Simulation summary

Rb2SO2F4 (I4/mmm, #139)
functional: DFT (PBEsol)
low-frequency dielectric constant: 6

2H-SiC (P63mc, #186), (11-20) plane strained biaxially by +0.75%
functional: DFT (PBEsol)
min. optical phonon freq. at Γ (imag. as negative): 251.9 cm^-1
κl,avg (300 K): 435.6 W/(m·K)
κ_lat ⊥ c at room temperature: 456.3 W/(m·K)
c-axis lattice thermal conductivity at room temperature: 394.2 W/(m·K)
isotropic average of the lattice thermal conductivity tensor at room temperature in the absence of isotopic disorder: 490.7 W/(m·K)
experiment: unstrained SiC (4H, P63mc): thermal conductivity 345 W/(m K) (single crystal, along c, 300 K, semi-insulating); unstrained SiC (6H, P63mc): thermal conductivity 5 W/(cm K) (300 K); unstrained SiC (α, P63mc): thermal conductivity 490 W/(m K) (in the basal plane)

Ca2SnS3 (Immm, #71)
functional: optB86b-vdW
remark: doubtful: the cell's symmetry or starting geometry may have kept it from a lower structure
theoretical electronic band gap: 1.5 eV

TiNb2Sn (Ama2, #40)
functional: DFT (PBEsol)
V/N: 18 Å^3/atom

Y2RuNiZn (Imm2, #44)
functional: MACE-MPA-0 (machine-learned potential)
remark: without LO-TO splitting
top zone-centre optical mode: 190 cm^-1

wurtzite InAs (P63mc, #186), +2% uniaxial deformation along [11-20]
functional: DFT (r2SCAN)
V/N: 29 Å^3/atom
experiment: unstrained InAs (F-43m): volume 27.79 Å³/atom (diffraction)

SrCaBiSbO6 (R3, #146)
functional: vdW-DF3-opt2
remark: doubtful
hole effective mass (harmonic mean over directions): 1.773 m_0

Mg2Cd3S5 (R3m, #160), (0001) plane strained biaxially by +1.5%
functional: MS1
V/N: 25 Å^3/atom

GeSi3 (P-6m2, #187)
functional: hybrid DFT (HSE06)
theoretical electronic band gap: 0.9 eV

SnSiS4 (I-4, #82)
functional: DFT (PBEsol)
remark: without LO-TO splitting
top zone-centre optical mode: 524 cm^-1

Cd3ZnSe4 (Amm2, #38)
functional: DFT (PBEsol)
remark: without LO-TO splitting
top zone-centre optical mode: 195 cm^-1

MgPt2In (P4/mmm)
functional: DFT (r2SCAN)
ρ: 13.32 g/cm^3
average distance from each atom to its closest neighbor: 2.817 Å
a-axis length: 4.180 Å
unit-cell parameter c: 3.778 Å
average of the 8 shortest interatomic distances from the Pt site: 2.817 Å